DFT results

r²SCAN+D3(BJ) run on In2SeS (space group R3m), As substituting for S (site 1 of 2), 1 in 8 finished: lattice parameter along the a axis = 3.986 Å, unit cell dimension c = 48.82 Å, average distance from the dopant site to its 3 nearest neighbors = 2.579 Å, ΔV_atom/V_atom = 0.222 %
PET-OMat-S (machine-learned potential) run on GaAl3O6 (space group R3), neutral Li interstitial, 40-atom cell, from the pure elements finished: E_f = 0.57 eV
SevenNet-0 (machine-learned potential) run on calcite-type AlBO₃, substitutional Hg on the Al site, substitution level 1/8 finished: substitutional energy = 7.86 eV
r2SCAN meta-GGA run on InAl₃Sb₃As (space group R3m) finished: electron effective mass m* = 0.16 m0
DFT (PBEsol) run on NiRu(101̄0) slab (space group R3̄m), 5.2 Å thick film finished: mean nearest-neighbour distance = 2.468 Å, film thickness (nucleus to nucleus) = 4.331 Å, separation of the closest pair of atoms = 2.396 Å
PET-OMAD-S (machine-learned potential) run on GaInAlSb₃ (space group P1) finished: modulus of rigidity (Hill average) = 22.42 GPa, Young's modulus E in the Hill approximation = 57.75 GPa, frequency of the highest optical mode at Γ in the computed cell = 298.9 1/cm, mixing energy relative to In₂GaSb₃ and Al₂GaSb₃ in the Cc structure = 1.799 meV/atom, νH = 0.288, Vickers hardness (empirical model) = 3.385 GPa
DFT (PBEsol) run on wulfenite (MoPbO₄), (0 0 1) facet, 6.0 Å thick film finished: theoretical band-gap energy = 3.01 eV
DFT (PBEsol) run on AlPS4 (space group I-4), (100) surface, 11.1 Å film finished: theoretical band-gap energy = 1.88 eV
DFT (PBEsol) run on B20 AlPt(0 0 1) slab (space group P2₁3), 4.9 Å thick film finished: workfunction = 4.67 eV
r2SCAN meta-GGA run on hcp Au(0001) slab (space group P6₃/mmc), 17.1 Å thick film finished: theoretical band-gap energy = 0.00 eV; vs experiment: bulk Au (Fm-3m): band gap = 0 eV (a metal, no gap)
MS2 run on rutile IrO₂, (001) biaxial strain, ε∥ = +0.75% finished: density of states N(E) averaged over approximately EF ± 0.4 eV = 0.478 states/eV per atom
DFT (PBEsol) run on cristobalite-type BPO4 (space group I-4) finished: theoretical maximum bandgap in the neighbourhood of the Fermi energy = 7.095 eV, theoretical occupied-unoccupied gap = 7.095 eV